Simulation summary

- monoclinic PtNiGeSi (Pm), ε_biax = -1.5% in the (001) plane: PBE volume 14.4 Å3/atom
- monoclinic ordered Ga₀.₇₅Al₀.₂₅N (Pm), ε_biax = -2% in the (001) plane: SevenNet-l3i5 (machine-learned potential) volume 11.1 Å3/atom
- orthorhombic Ti₃HfCN₃ (Amm2): vdW-DF-C09 volume 10.2 Å3/atom
- orthorhombic Cs₂Ga₂Br₃Cl₃ (Fmm2): PBEsol volume 30.1 Å3/atom
- BaTiTe3 (P63/mmc): WC volume 31.0 Å3/atom
- rhombohedral GaAlO₃ (R3̄), pressurized to 4 GPa: PBE volume 9.3 Å3/atom
- rhombohedral ZnAl₄ (R3̄m): PBE volume 16.3 Å3/atom
- ScInGaN3 (Cm), -0.8% biaxial strain in the (100) plane: PBEsol volume 13.5 Å3/atom
- TaSbO5 (Pm), -1.6% biaxial strain in the (100) plane: LDA volume 13.3 Å3/atom
- Ta2WCN2 (Pm): r²SCAN volume 11.4 Å3/atom
- orthorhombic LuFeB₄ (Pbam): PBE volume 9.1 Å3/atom
- B2 ZnY (Pm3̄m): PBE volume 22.9 Å3/atom; vs measured: volume 22.90 Å³/atom (diffraction)
- monoclinic Cd₂V₂O₇ (C2/m): PBE volume 14.6 Å3/atom; vs measured: Cd2V2O7 (P-1): volume 12.79 Å³/atom (296 K, diffraction)
- α-CsSO2F (Pnma), -2% biaxial strain in the (001) plane: PET-OMat-S (machine-learned potential) volume 23.4 Å3/atom
- cubic KNaZn₂F₆ (Fm3̄m), pressurized to 9 GPa: PBE+D3(BJ) volume 12.2 Å3/atom
- trigonal Li₃Au₅ (P3m1): PET-OMat-S (machine-learned potential) volume 17.1 Å3/atom